DFT results

compound; symmetry; system; method; atomic volume [A^3/atom]; experiment
GeNi3Si2; #99; -; r2SCAN; 13; -
Hf2ZrGa3Al6; #69; at 6 GPa; r2SCAN; 16; -
LaRu2SiAs; #107; -0.5% biaxial strain in the (001) plane; PBEsol; 18; -
In2Al2N3As; #35; -; r2SCAN+D4; 15; -
Mo3AlCN; #164; -; r2SCAN; 12; -
ordered Hf0.5Zr0.5Au; #99; -; LDA; 18; -
AlPO4; #65; -; r2SCAN; 8; AlPO4 (P3121): volume 12.86 Å³/atom (diffraction)
GaInAsN; #156; -; r2SCAN; 19; -